Task: estimate the DFT (PBE) result for CoPd₃Ge₂Si₂ in Pm, #6.
Answer: formation energy -0.45 eV per atom

Q: What does DFT (LDA) give for ZnCd₂Mn₃Te₆ in P312, #149 (remark: not the ground state; doubtful: it includes the strain energy of another functional's geometry)?
A: The energy of mixing from CdMnTe2 and ZnMnTe2 in the P312 structure is 15.32 meV/atom.

Q: What does PBE+D3(BJ) give for Hᵢ (q = 0) in BiSbSeTe₂ in Cm, #8 (30-atom host supercell)?
A: The largest shift of a host atom is 0.282 Å.

Task: estimate the DFT (PBEsol) result for V_Si (q = 0) (site 3 of 5) in SnSi₅C₆ in P3m1, #156 (48-atom host supercell).
Answer: net spin moment of the cell 0.085 μB and largest spin moment on one atom 0.083 μB

Task: estimate the DFT (PBE) result for a (101̄0)-oriented surface of CdS (cadmium sulfide) in P6₃mc, #186 (7.3 Å thick).
Answer: calculated smallest direct gap 1.375 eV
Experimentally, bulk CdS (sphalerite, F-43m) has a band gap of 2.42 eV (298 K).

Q: What does AM05 give for Te_Br in NaCl-type lithium bromide (substituted fraction x = 1/16)?
A: The net spin moment of the cell is 1 μB and the largest spin moment on one atom is 0.619 μB.

Q: What does DFT (PBE) give for a (100)-oriented surface of ScNbSi₂ in Pmn2₁, #31 (3.7 Å thick)?
A: The mean distance to the nearest neighbour is 2.532 Å, the distance between the film's outermost nuclei is 2.241 Å and the shortest distance between two atoms is 2.421 Å.

Task: estimate the DFT (PBEsol) result for WMo2 in Fmmm.
Answer: density of states within about 0.2 eV of the Fermi level 0.569 states/eV per atom

Q: What does DFT (LDA) give for PbTiO₃ (lead titanate) in I4/mcm, #140?
A: The formation energy is -2.61 eV per atom.
Measurements on PbTiO3 (tetragonal, P4mm) find a formation enthalpy of -1145.2 kJ/mol (298 K).

Task: estimate the PBE+D3(BJ) result for Liᵢ (q = 0) in Sr₂MgH₆ in P3̄m1, #164 (27-atom host supercell) (remark: doubtful).
Answer: net spin moment of the cell 0.404 μB and largest spin moment on one atom 0.014 μB

Q: What does HSE06@PBE give for a (010)-oriented surface of AlB₃N₂P₂ in Cm, #8 (7.6 Å thick)?
A: The ionization energy is 5.30 eV.

Q: What does PET-OMat-S (machine-learned potential) give for a (001)-oriented surface of Hf₂ZrC₃ in Immm, #71 (19.6 Å thick)?
A: The surface energy is 3.30 J/m².

Q: What does DFT (LDA) give for TiSnS₄ in C2/m, #12 (remark: without LO-TO splitting)?
A: The highest zone-center phonon is 353 cm⁻¹.

Q: What does DFT (PBEsol) give for WGeSi in I4mm, #107?
A: The density of states within about 0.2 eV of the Fermi level is 0.161 states/eV per atom, the mean Fermi velocity is 4.933 10⁵ m/s, the shear modulus (Hill average) is 167.4 GPa, the Young's modulus (Hill average) is 397.7 GPa, the elastic constant C11 is 385.7 GPa and the elastic constant C12 is 137.2 GPa.

Task: estimate the WC result for ilmenite-type zinc metastannate in R3̄, #148 (remark: doubtful: it includes the strain energy of another functional's geometry).
Answer: formation energy -1.58 eV per atom

Q: What does DFT (PBEsol) give for a (100)-oriented surface of FeCo₂Ni₂ in C2/m, #12 (10.6 Å thick)?
A: The calculated band gap is 0.00 eV.

Task: estimate the r2SCAN+D3(BJ) result for the (11-20) surface of Ca2N in R-3m (8.9 Å film) (remark: doubtful: it includes the strain energy of another functional's geometry).
Answer: surface energy 1.05 J/m²

Q: What does DFT (PBEsol) give for the (11-20) surface of CdZnSeTe in R3m (8.8 Å film)?
A: The electron affinity is 4.11 eV.

Task: estimate the hybrid DFT (HSE06) result for a sheet of BAs (boron arsenide) in P6₃/mmc, #194 (number of layers: 3).
Answer: ionization energy 5.24 eV

Q: What does PW91 give for Mg₇CdS₄Te₂Se₂ in Pm, #6 (remark: doubtful: it includes the strain energy of another functional's geometry)?
A: The energy of mixing from Cd4S2TeSe and Mg4S2TeSe in the Pm structure is 5.048 meV/atom.

Q: What does DFT (PBEsol) give for a (112̄0)-oriented surface of Ti₂Ga in P6₃/mmc, #194 (9.0 Å thick)?
A: The surface energy is 2.01 J/m².

Q: What does revPBE give for Cuᵢ (q = 0) in Ba₂HfO₄ in I4/mmm, #139 (pure-element reservoirs, 35-atom supercell) (remark: doubtful: it includes the strain energy of another functional's geometry)?
A: The formation energy is 4.81 eV.

Q: What does revPBE give for K₄AgAuAs₂ in C2/m, #12?
A: The shear modulus (Hill average) is 9.58 GPa, the Young's modulus (Hill average) is 24.66 GPa, the Poisson's ratio (Hill average) is 0.288, the longitudinal speed of sound in a polycrystal is 2.844 km/s, the transverse speed of sound in a polycrystal is 1.553 km/s and the elastic Debye temperature is 162.5 K.

Task: estimate the WC result for V_P (q = 0) (4-fold site) in orthorhombic tungsten diphosphide (36-atom host supercell, P-rich regime) (remark: doubtful: it includes the strain energy of another functional's geometry).
Answer: formation energy 3.59 eV

Q: What does EAM (force field) give for a (001)-oriented surface of Fe₂CoNi in Cmcm, #63 (8.2 Å thick)?
A: The surface energy is 1.66 J/m².

Q: What does DFT (LDA) give for a sheet of SnSSe in P3m1, #156 (number of layers: 2)?
A: The ionization energy is 6.13 eV.

Task: estimate the DFT (PBEsol) result for B1 zirconium nitride.
Answer: volume 11.8 Å³ per atom
As measured, ZrN (Fm-3m) has a volume of 11.99 Å³/atom (diffraction).

Q: What does DFT (r2SCAN) give for Ga₄Al₂Sb₂PN₃ in Pm, #6 (remark: doubtful: it includes the strain energy of another functional's geometry)?
A: The formation energy is -0.26 eV per atom.

Task: estimate the DFT (PBE) result for the (010) surface of Ga5As3Sb2 in Cm (6.3 Å film).
Answer: mean distance to the nearest neighbour 2.530 Å, distance between the film's outermost nuclei 4.910 Å and shortest distance between two atoms 2.471 Å

Task: estimate the DFT (PBEsol) result for Li₂CS₃ in C2/c, #15.
Answer: density 1.771 g/cm³, mean distance to the nearest neighbour 1.929 Å, lattice constant a 10.34 Å, lattice constant b 6.120 Å, lattice constant c 7.599 Å and β of the conventional cell 107.8 °

Q: What does DFT (PBEsol) give for RuNiSi₂ in P2₁, #4?
A: The shortest distance between two atoms is 2.355 Å.

Task: estimate the GLLB-SC result for Bi₂Sb₂S₃Te₃ in Cm, #8.
Answer: calculated band gap 0.72 eV